First-principles data

tetragonal Au₂Y (I4/mmm) | PBE | volume per atom 21.3 Å³ per atom
alpha-bismuth tantalate | LDA | volume per atom 13.3 Å³ per atom; vs experiment: volume 13.72 Å³/atom (diffraction)
ZnWO4 (P2/c) | revTPSS | volume per atom 11.1 Å³ per atom; vs experiment: volume 11.07 Å³/atom (293 K, diffraction)
monoclinic CaO₅Te₂ (P2₁/c) | r2SCAN | volume per atom 17.1 Å³ per atom; vs experiment: volume 16.87 Å³/atom (293 K, diffraction)